Simulation summary

Crystal; Symmetry; System; Theory; Remark; Result; observed
Hf4Al2CN; P-3m1; -; SevenNet-l3i5 (machine-learned potential); -; heat of formation -0.92 eV/atom; -
SrCr2P2O10; Fddd; -; PBE+U; -; cell volume per atom 11.6 Å³ per atom; -
zinc metagermanate ilmenite; -; -; HSE06@PBE; -; theoretical lowest direct bandgap 4.509 eV; -
ordered CdSe0.5Te0.5; P3m1, no. 156; at p = 8 GPa; DFT-LDA; -; cell volume per atom 26.8 Å³ per atom; -
ScHO2; Cmc21; -; r²SCAN; doubtful: it includes the strain energy of another functional's geometry; relative total energy (R-3m phase taken as zero) -59.36 meV atom⁻¹; -
La-Zn compound LaZn5; P6/mmm, no. 191; -; PET-OMat-S (machine-learned potential); -; cell volume per atom 18.4 Å³ per atom; volume 18.36 Å³/atom (296 K, diffraction)
ordered Sn0.5Si0.5O2; P63, no. 173; -; GGA-PBE; -; cell volume per atom 19.8 Å³ per atom; -
Ru-Co-Al compound RuCoAl2; Fm-3m, no. 225; -; PET-OMat-S (machine-learned potential); -; bulk modulus K 185 GPa; -
ordered Cs0.5Rb0.5I; P4/mmm, no. 123; -; SevenNet-l3i5+D3(BJ) (machine-learned potential); -; lowest zone-center optical phonon frequency (negative if imaginary) 35.50 1/cm; -
CdS (cadmium(II) sulfide); P63mc, no. 186; keeping the CdSe lattice; WC; -; lowest zone-center optical phonon frequency (negative if imaginary) 52.00 1/cm; -
Ir2Pb2O7 pyrochlore; -; +2% (111) biaxial strain; GGA-PBEsol; -; cell volume per atom 12.6 Å³ per atom; -
SnGeSb4Te8; R-3m; at 1.5 GPa; rev-vdW-DF2; -; cell volume per atom 30.7 Å³ per atom; -
NaLaTi2O6; I-42m; -; SevenNet-0 (machine-learned potential); -; cell volume per atom 11.8 Å³ per atom; -
magnesium lanthanum bismuth oxide MgLa2BiO6; R-3, no. 148; -; GGA-PBE; -; electronic density of states near the Fermi level (within about 0.2 eV) 0.443 states/eV per atom; -
ZrSiO4 (zirconium(IV) silicate); F-43m, no. 216; -; rigid-ion Morse (force field); -; cell volume per atom 24.4 Å³ per atom; ZrSiO4 (I41/amd): volume 10.90 Å³/atom (diffraction)
ordered InP0.375As0.625; Pm, no. 6; Pm chemical order, 46% hetero-pairs; HSE; -; theoretical E_g 0.72 eV; -
ordered Ba0.5Sr0.5F2; P4/mmm, no. 123; +2% (100) biaxial strain; GGA-PBE; -; static dielectric constant ε_0 9.4; -
ordered W0.25Mo0.75O2; Cmmm, no. 65; -; RPBE; -; cell volume per atom 11.4 Å³ per atom; -
GeV4C4Sn; P3m1, no. 156; -; r2SCAN+rVV10; -; theoretical E_g 0.00 eV; -
ordered Si0.5Ge0.5; P63/mmc, no. 194; -; GGA-PBEsol; -; "a-axis length 3.925 Å; unit-cell edge length c 12.83 Å; crystallographic density D_x 3.906 g/cm³; average nearest-neighbor distance 2.373 Å; minimum first-shell distance around Ge 2.403 Å; maximum distance from Ge to its first-shell neighbors 2.475 Å"; -
mercury ruthenium phosphide HgRuP2; R3m, no. 160; at p = 3 GPa; rev-vdW-DF2; -; "electronic density of states near the Fermi level (within about 0.2 eV) 0.764 states/eV per atom; mean carrier speed at the Fermi energy 3.876 10⁵ m/s"; -
Ru2CoPtAl4; Cmmm; -; GGA-PBEsol; -; net magnetic moment μ 0.02 μB/atom; -
GeSi2O6; C2; +0.5% biaxial strain in the (001) plane; GGA-PBEsol; -; theoretical E_g 4.66 eV; -
SiWO5; I4mm, no. 107; -; GGA-PBE; doubtful; m_h* (harmonic average over directions) 1.389 m_e; -